1. Co2PtNi9 intermetallic (P4/mmm): MACE-MPA-0 (machine-learned potential) shear modulus (Hill average) 102.6 GPa, Young's modulus (Hill average) 266.8 GPa, elastic constant C11 313.5 GPa, elastic constant C12 176.4 GPa, elastic constant C13 176.7 GPa, elastic constant C33 311.2 GPa
2. ordered Si0.5Ge0.5 (Pmm2), (001) biaxial strain, ε = +1.5%: DFT (r2SCAN) volume 21.9 Å³ per atom
3. SiC (P-6m2): non-SCC DFTB (tight binding) volume 11.6 Å³ per atom [measured: SiC (R3m): volume = 10.34 Å³/atom (diffraction)]
4. TiTaSiGe (Pmmm), -1% uniaxial strain along [100]: PET-OMAD-S (machine-learned potential) energy relative to the unstrained cell 0.568 meV/atom, uniaxial stress, positive in tension -1.179 GPa
5. Sr2HfZrO6 (I4/m): DFT (PBEsol) density 6.603 g/cm³, mean distance to the nearest neighbour 2.176 Å, lattice constant a 5.726 Å, lattice constant c 8.298 Å, mean distance from the Zr site to its 6 nearest neighbours 2.085 Å
6. Cd3S3O10 (P21), with the lattice vectors of Cd3Se3O10: HSE06@PBE computed band gap 4.58 eV
7. FeCoPdIr (Pmmm): DFT (PBEsol) net magnetic moment 1.21 μB per atom
8. Ru4RhCoAl6 intermetallic (P4mm), (001) biaxial strain, ε = +2.25%: DFT (r2SCAN) energy relative to the unstrained cell 15.92 meV/atom, mean in-plane stress, positive in tension 8.181 GPa